Computed values

- In₂CdF₄ (I4/mmm), (001) biaxial strain, ε∥ = +3.6%, ε⊥ = 0: DFT (LDA) strain-induced change in total energy 16.54 meV atom⁻¹, mean in-plane stress (negative in compression) 4.320 GPa
- VBiO₅ (C2/c), under biaxial strain of +1.5% in the (001) plane: DFT (PBEsol) (remark: doubtful) low-frequency dielectric constant 14.3
- Co₂PtAl₃ (P4/mmm): MACE-MPA-0 (machine-learned potential) (remark: doubtful: it relaxed to a cell whose proportions differ from the given one's by over 8%) average volume per atom 12.6 Å3/atom
- SnPtS₂Se₂ (P6̄m2): optB86b-vdW average volume per atom 21.7 Å3/atom
- Mg₂SiO₄ (P3̄m1), uniaxial strain ∥ [11̄00]: +1.2%: DFT (r2SCAN) low-frequency dielectric constant 7.7; vs observed: unstrained Mg2SiO4 (forsterite, Pnma): static permittivity = 6.22 (298 K)
- Cs₃AuBr₂ (I4/mmm): hybrid DFT (HSE06) calculated minimum direct band gap 3.315 eV
- MnCo (Pm-3m), +2.4% biaxial strain in the (110) plane: MEAM (force field) (remark: without LO-TO splitting) ω_max(Γ) 236 cm⁻¹
- CaSiF6 (Fm-3m): vdW-DF-cx bulk modulus B0 64 GPa
- RbKPdCl₄ (Pmmm): PET-MAD-S 1.6 (machine-learned potential) E_f -1.64 eV per atom
- Pd₄Mo (R3̄m): SCAN+rVV10 calculated bandgap 0.00 eV
- wurtzite AlN (P63mc), -0.8% biaxial strain in the (11-20) plane: DFT (r2SCAN) average volume per atom 10.3 Å3/atom; vs observed: unstrained AlN (P63mc): volume = 10.43 Å³/atom (diffraction)
- Mg₂SnGeN₄ (Pmn2₁), uniaxial strain ∥ [100]: -1.5%: DFT (r2SCAN) strain-induced change in total energy 2.293 meV atom⁻¹, σ (uniaxial, tension positive) -3.872 GPa